Simulation summary

1. tetragonal MgNi2B2 (I4/mmm): PBEsol average volume per atom 10 Å³/atom
2. tetragonal SrRhIrGe2 (I-4m2), ε_biax = +1.5% in the (110) plane: LDA average volume per atom 18 Å³/atom
3. cubic LaHg2Cd (Fm-3m): BLYP average volume per atom 28 Å³/atom
4. thiourea (CH4N2S) (Pnma), at a pressure of 4 GPa: PET-OMat-S+D3(BJ) (machine-learned potential) average volume per atom 9 Å³/atom; vs measured: CH4N2S (Pnma) at ambient pressure: volume 11.27 Å³/atom (diffraction)
5. rhombohedral In4BAs3Sb2 (R3m): BEEF-vdW average volume per atom 29 Å³/atom
6. 15R-ZnS (R3m), +3% biaxial strain in the (0001) plane: LDA average volume per atom 20 Å³/atom; vs measured: unstrained ZnS (15-layer polytype, R3m): volume 19.85 Å³/atom (diffraction)
7. wurtzite-stannite Ag2HgSnSe4, uniaxial strain ε = +1% along [001]: MACE-MPA-0 (machine-learned potential) average volume per atom 29 Å³/atom; vs measured: unstrained Ag2HgSnSe4 (Pmn21): volume 27.13 Å³/atom (diffraction)
8. hexagonal MgMn5Se6 (P-62m): PET-OMat-S (machine-learned potential) average volume per atom 24 Å³/atom